DFT results

We ran r²SCAN on the (010) surface of Na2CuO2 [Immm] (4.5 Å film) and found that its magnetic moment per atom is 0.2 μ_B/atom.

When ordered CdS0.2Te0.8 [Imm2] is calculated with LDA, the formation energy per atom is -0.4 eV atom⁻¹.

When Cd substituting for Al (site 2 of 2) in ScGaAl2N4 [Pm] (1 in 8) is calculated with PBE (remark: doubtful: the moment doesn't fit the electron count, so bands are partly filled on this k-mesh), the net spin magnetisation per cell is 0.828 μB and the maximum local spin moment is 0.076 μB.

We ran LAK on the (001) face of B1 strontium oxide (10.4 Å film) and found that its electron affinity is 1.1 eV. In experiments on SrO (Fm-3m), the electron affinity is 1 eV.

We ran PBEsol on the (100) face of TaNbAsP [Imm2] (5.0 Å film) and found that its theoretical band gap Eg is 0.0 eV.

When a sheet of HfPt2SSe5 [Cm] (2 layers) is calculated with HSE06@PBE (remark: doubtful: the cells may differ in a second way, such as a distortion that only some of them made, so their differences needn't come from the stated change), the electron affinity is 4.6 eV.

When a (111) film of Mo (about 10 Å thick, with Nb for the outermost Mo) is calculated with PBEsol, the E_vac − EF is 3.7 eV.

We ran PBEsol on a 2D form of Pt6TeSe10S and found that its E_mix (reference: Pt3Se5S and Pt3TeSe5 sheets of the same type) is -0.237 meV/atom.

We ran LDA on TaWSe4 [C2/m] (remark: doubtful) and found that its electronic DOS in a window of about ±0.4 eV centered on the Fermi energy is 0.453 states/eV per atom.

We ran PBE0+D3(BJ) on Al6P2AsSb3 [Pmm2] and found that its theoretical max. energy gap near EF is 2.151 eV and its theoretical HOMO-LUMO gap is 2.151 eV.

We ran PBEsol on Mg substituting for Si (site 7 of 8) in Si4GeC [Pm] (1 in 24) (remark: doubtful) and found that its electronic DOS in a window of about ±0.4 eV centered on the Fermi energy is 0.202 states/eV per atom.

We ran RPBE on the (010) face of Ga3P2Sb [Imm2] (18.2 Å film) and found that its theoretical minimum direct band gap is 0.605 eV. When Ga3P2Sb (alloy, F-43m) is measured, the band gap is 1.7 eV (film, spectroscopic ellipsometry).